Computed values

tricadmium silicate (Cd3SiO5) (#129) by r2SCAN+rVV10, averaged at 300 K → average effective mass of holes 1.63 mₑ
FePb15S48 (#8) by r2SCAN+rVV10 → cell volume per atom 25.7 Å3/atom
Na2O7Se2 (#2) by G₀W₀@r2SCAN, before the exciton → calculated fundamental gap from G0W0 without electron–hole interaction 6.80 eV
2H-VSe2 (P63/mmc) by r2SCAN+rVV10 → ρ 5.61 g cm⁻³, energy relative to competing phases 6 meV per atom, cohesive energy 4.30 eV/atom
NaY2NS2 (P-3m1) by G0W0 with spin-orbit coupling → calculated band gap 2.42 eV
As10Cl8Mn7O18 (#2) by r2SCAN+U+rVV10, for its lowest face → specific surface energy 0.13 J/m^2, ionisation potential (IP) of the facet 5.97 eV
LaMg9Pd3 (#12) by r²SCAN → cell volume per atom 20.4 Å3/atom
orthorhombic palladium monosilicide by the RPA on formation and cohesion (on r2SCAN's orbitals) → formation energy E_f at the RPA level -0.49 eV/atom, cohesive energy E_coh from ACFDT-RPA 4.51 eV/atom; vs observed: formation enthalpy = -57.8 kJ/mol
Au5Pr2Zn5 (#47) by r2SCAN+rVV10 (remark: 4f moments left out) → net magnetization 0.00 μB/atom
Al5Sr(11-21) surface (#191) by r2SCAN+rVV10 → work function Φ 3.80 eV
SiW(210) surface (#198) by r²SCAN → work function Φ 4.71 eV
Ca2CeO4 (Pbam) by G0W0 with the Bethe-Salpeter equation (from r2SCAN) (remark: estimated for the indirect exciton, with the direct one at 3.69 eV) → calculated Eg^opt (G0W0+BSE) 3.56 eV
O3-sodium chromite, neutral chromium-site vacancy by r2SCAN+U → total magnetic moment change ΔM upon vacancy formation 0.00 μ_B
HfSbZr2(110) surface (#82), sites: 1 by RPA, on RPBE's structures → RPA adsorption energy of OH -2.30 eV
ordered ZnSe0.25S0.75 (#160), interstitial sulfur by the study of a defect in DD-RSH-CAM (with r2SCAN's lattice and size correction) → donor level below the CBM (DD-RSH-CAM) 2.70 eV, defect acceptor level above the VBM (DD-RSH-CAM) 3.12 eV, DD-RSH-CAM depth of the defect's deepest level from the nearer band edge 0.58 eV
B2HfNb(001) surface (#38), slab: large by r²SCAN → oxygen adsorption energy calculated with the r²SCAN functional -2.212 eV
As2Ba2Cd (#36) by r²SCAN → K0 38 GPa
O6Pm2Se (#14) by GGA-PBEsol → Hubbard-I f-to-conduction-band excitation energy 6.7 eV
N3O2Zr8(20-1) surface (#12) by r²SCAN → surface energy γ 1.92 J/m^2
N3Sc2Ti(001) surface (#71) by r²SCAN → surface energy γ 1.37 J/m^2
Fe2Mn5(010) surface (#15) by BEEF-vdW, on RPBE's structures → adsorption energy ΔE_O calculated with the BEEF-vdW functional -1.29 eV
CF-type monocalcium aluminate by r2SCAN+rVV10 → cell volume per atom 9.3 Å3/atom; vs observed: CaAl2O4 (P21/c): volume = 12.76 Å³/atom (diffraction)
silicon dioxide (SiO2) (#180), (11-20) surface plane by r²SCAN → ionization energy 8.13 eV; vs observed: SiO2 (amorphous): ionisation energy = 9.4 eV
CaNi2SrZn2 (#26) by r²SCAN → net magnetization 0.00 μB/atom
MgSe4SnTl2 (#121) by r2SCAN+rVV10 → ρ 6.54 g cm⁻³, energy relative to competing phases -6 meV per atom, cohesive energy 3.33 eV/atom
CeIrNSi (#129), neutral nitrogen-site vacancy, N-rich by r²SCAN → formation enthalpy 2.79 eV
TbCo2Ni3 (Cmmm), (010) surface by r²SCAN → H2O adsorption energy (r2SCAN) -0.84 eV
Al6PrY (#187) by r²SCAN → ρ 3.95 g cm⁻³, energy relative to competing phases 8 meV per atom, total density of states (TDOS) at EF 0.32 per eV per atom
zinc telluride (ZnTe) (#216) by the study of doping limits (r2SCAN+rVV10, against HSE06's band edges) → p-type pinning level E_pin − E_VBM -0.62 eV, n-type doping limit below the conduction band minimum 0.517 eV
GeNV3 (#63) by HSE → calculated band gap 0.00 eV
Ba3O7V2 (#139) by r2SCAN+rVV10 (remark: the magnetic order is undecided) → largest atomic magnetic moment 0.83 μ_B, saturation magnetization 0.14 T, lowest energy among non-FM spin configurations, referenced to FM 0.0 meV per magnetic atom
Br3CdIn (#62) by DD-r2SCANH with spin-orbit coupling → excess of the smallest direct bandgap over the fundamental bandgap at the DD-r2SCANH level 0.27 eV